Simulation summary

| Crystal | Space group | Case | lab value | Method | Remark | Result |
|---|---|---|---|---|---|---|
| tetragonal AGS | - | substitutional In impurity at the Ga site, substitution level 1/8 | undoped AgGaS2 (I-42d): band gap = 2.73 eV | evGW@r2SCAN | - | calculated widest gap in the density of states around EF 2.074 eV; calculated electronic gap between occupied and empty levels 2.074 eV |
| Ta4TiV3Fe4 | P2/m | - | - | PET-OMat-S (machine-learned potential) | - | ΔHf -0.22 eV/atom |
| Ba6In2O (barium indium oxide) | P2_1/c | neutral vacancy on the O sublattice, 36-atom supercell, referenced to the pure elements | - | DFT-PBEsol | - | formation energy 5.13 eV |
| Ba2SrAl2As4 (barium strontium aluminum arsenide) | C2/m | - | - | DFT-HSE06 | - | ΔHf -1.10 eV/atom |
| Y-Pd-Zn compound YPd4Zn8 | C2/m | substitutional Al impurity at the Zn site (12-fold site), substitution level 1/16 | - | DFT-r2SCAN | - | a-axis lattice constant 10.21 angstrom; b lattice parameter 8.699 angstrom; c lattice constant 5.402 angstrom; average of the 12 shortest interatomic distances from the doping site 2.806 angstrom; ΔV/V (per-atom volumes) 0.092 % |
| wurtzite magnesium selenide | - | - | MgSe (zincblende, F-43m): band gap = 4.0 eV | DD-r2SCANH | - | calculated widest gap in the density of states around EF 4.657 eV; calculated electronic gap between occupied and empty levels 4.657 eV |
| TaNb3C2 | Pmn21 | (100) surface, 7.7 Å film | - | r2SCAN+rVV10 | - | near-Fermi-level density of states (DOS, window half-width ≈ 0.2 eV) 0.613 states/eV per atom |
| BaNbP2O8 | P-3m1 | - | - | PBEsol+DMFT | - | largest long-lived d-shell local moment in the paramagnetic state 0.883 Bohr magnetons; maximum equal-time d-shell moment 1.485 Bohr magnetons |
| digallium pentatelluride | I4/m | substitutional Sc impurity at the Te site (3-fold site), substitution level 1/20 | - | r2SCAN+rVV10 | - | total spin moment per cell 1 Bohr magnetons; highest spin magnetic moment among all atomic sites 0.298 Bohr magnetons |
| Co2FeSi (cobalt iron silicide) | Pm-3m | - | Co2FeSi (Fm-3m): formation enthalpy = -154 kJ/mol (powder, 298 K, high-temperature direct synthesis calorimetry) | DFT-r2SCAN | - | ΔHf -0.36 eV/atom |
| CdSiPAs | Cc | - | - | DFT-PBEsol | - | CBM effective mass 0.35 m_e |
| Zr2InS4 | P2/m | neutral S vacancy (site 1 of 2), 28-atom cell, from the pure elements | - | MS1 | doubtful: it includes the strain energy of another functional's geometry | formation energy 3.58 eV |
| MgCdZnSe3 (magnesium cadmium zinc selenide) | P3m1 | neutral vacancy on the Zn sublattice, 54 atoms per supercell | - | rev-vdW-DF2 | doubtful: the moment doesn't fit the electron count, so bands are partly filled on this k-mesh | total spin moment per cell 0.543 Bohr magnetons; highest spin magnetic moment among all atomic sites 0.073 Bohr magnetons |
| KH4MnO2Cl3 | P-1 | neutral interstitial He, 44 atoms per supercell | - | DFT-HSE06 | - | calculated widest gap in the density of states around EF 5.177 eV; calculated electronic gap between occupied and empty levels 5.177 eV; total spin moment per cell 20 Bohr magnetons; highest spin magnetic moment among all atomic sites 4.590 Bohr magnetons |
| β-Mn-type Mo3Al2C | - | substitutional Pt impurity at the Al site, x_Pt = 6.25% | - | DFT-HSE06 | doubtful: the cells may differ in a second way, such as a distortion that only some of them made, so their differences needn't come from the stated change | near-Fermi-level density of states (DOS, window half-width ≈ 0.4 eV) 0.453 states/eV per atom |
| Rh3S8 (rhodium sulfide) | R-3 | - | - | PET-MAD-S 1.6 (machine-learned potential) | - | G_Hill 56.92 GPa; Young's modulus (Voigt–Reuss–Hill average) 142.5 GPa; c11 167.8 GPa; c12 54.01 GPa; c13 67.24 GPa; c33 149.4 GPa |